| Formula | Space group | System | Functional | Remark | net magnetic moment μ [Bohr magnetons per atom] | measured |
|---|---|---|---|---|---|---|
| MgCrBr6 | R-3 | - | MS-PBEl | - | 0.3 | - |
| MnIr4 | I4/m | - | AM05 | not the ground state | 0.6 | - |
| RbCrF6 | R-3 | (0001)-plane biaxial strain: -3.6% | GGA-PBEsol | - | 0.1 | - |
| Fe2AlGa3O8 | R-3m | - | GGA-PBEsol | not the ground state | 0.6 | - |
| rhombohedral La2MnNiO6 | R-3 | - | mBEEF | - | 0.5 | La2MnNiO6 (B-site ordered monoclinic double perovskite, P21/c): saturation moment per atom 0.425 μB (ceramic, 10 K, SQUID-VSM magnetometry) |
| Zr2TiCu2In3 | Amm2 | - | r²SCAN | - | 0.1 | - |
| Ti3ZnAl3Si2 | P-62m | cell parameters taken from Sc3ZnAl3Si2 | GGA-PBEsol | - | 0.0 | - |
| FeCuN | P4/nmm | - | GGA-PBEsol | - | 0.7 | - |
| Heusler MnPd2In | - | pressure: 2.5 GPa | LDA (VWN) | - | 1.0 | - |
| D022 VPt3 | I4/mmm | - | LDA+SOC | - | 0.1 | saturation moment per atom 0.025 μB (4.2 K, high-field magnetization to 150 kOe) |
| Fr2MnI2Cl4 | I4/mmm | +1% (001) biaxial strain, out-of-plane dimension fixed | r²SCAN | - | 0.3 | - |
| FeCo2PtN | P4/mmm | - | r²SCAN | - | 1.3 | - |
| AlCoCuNi | Pmmm | - | HSE06 | - | 0.4 | - |
| CoPdNi4 | Cmmm | (001)-plane biaxial strain: +1.5% | r2SCAN+rVV10 | - | 0.9 | - |
| RbIrF6 | R-3m | - | GGA-PBEsol | - | 0.2 | - |
| FeRhNi | I4mm | - | MN15-L | - | 1.5 | - |